Crystal	Space group	System	Functional	Remark	Theoretical band gap [eV]	experimental value
tetragonal Nb2Mo2AgCu3	P4mm, #99	biaxially strained by -0.8% in the (001) plane	DFT-r2SCAN	-	0.0	-
monoclinic W4Ge3Si5	Cm, #8	+3.6% (010) biaxial strain, out-of-plane dimension fixed	DFT-PBEsol	-	0.0	-
tetragonal RbGaHf2O6	P4/mmm, #123	+4.5% (110) biaxial strain, out-of-plane dimension fixed	GLLB-SC	-	4.0	-
L12 Pt3Sn	Pm-3m, #221	uniaxially strained by +2% along [111], zero transverse strain	DFT-HSE06	-	0.0	-
rhombohedral Cd5SSeTe3	R3m, #160	-	DFT-PBEsol	doubtful: the gap is so narrow that the bands may be crossed or inverted	0.1	-
trigonal Al6NP4As	P3m1, #156	at 4 GPa	rSCAN	-	0.7	-
rhombohedral KGdSSe	R3m, #160	in the KLaSSe lattice	DFT-HSE06	-	3.0	-
monoclinic WMoSSe3	P21/m, #11	at 1 GPa	HSE06@PBE	-	1.2	-
orthorhombic Ta6NbWC4N4	Fmm2, #42	+1% [010] uniaxial strain	DFT-r2SCAN	-	0.0	-
C28H16N2	C2/c	at 3 GPa	HSE06+D3(BJ)	-	2.0	-
monoclinic IrAuS4	P2/m, #10	biaxially strained by +1.5% in the (001) plane	ωB97X	-	5.6	-
cubic HfFeRhAl	F-43m, #216	-	DFT-HSE06	-	1.1	-
tetragonal Sc2PdSb3	P-4m2, #115	biaxially strained by -1.5% in the (001) plane	HSEsol	-	0.0	-
orthorhombic LaSe2	Pma2, #28	-	DFT-HSE06	-	0.6	LaSe2 (P21/c): band gap 1.06 eV (film, optical transmission)
orthorhombic MnAl6	-	-1.5% [001] uniaxial strain	DFT-HSE06	-	0.0	unstrained MnAl6 (Cmcm): band gap 0 eV (metallic, no gap)
orthorhombic RbPbBr3	Pnma, #62	in the CsPbBr3 lattice	HSE06@PBE	-	3.7	-
tetragonal Ta2IrGe2	P4/mbm, #127	-	SCAN	-	0.0	-
VSn2	P6422	on the lattice of NbSn2	vdW-DF-cx	-	0.0	-
C6H18N8O6Se2	P-1	-	r²SCAN+rVV10	-	2.9	-
triclinic Ag4In4Se5S3	P1, #1	+2% (001) biaxial strain, out-of-plane dimension fixed	sX-LDA	-	1.1	-
hexagonal Mg6MnAs2	P-62m, #189	-	TM	-	0.0	-
rhombohedral Na3Ag3As2	R-3m, #166	-	evGW@r²SCAN	-	0.6	-
Mg3HgZn2S6	P1	Cm order with 33% unlike pairs	GW (G₀W₀@r²SCAN)	-	3.1	-
monoclinic BaPbAl4O8	Pm, #6	-	DD-PBE0	-	6.8	-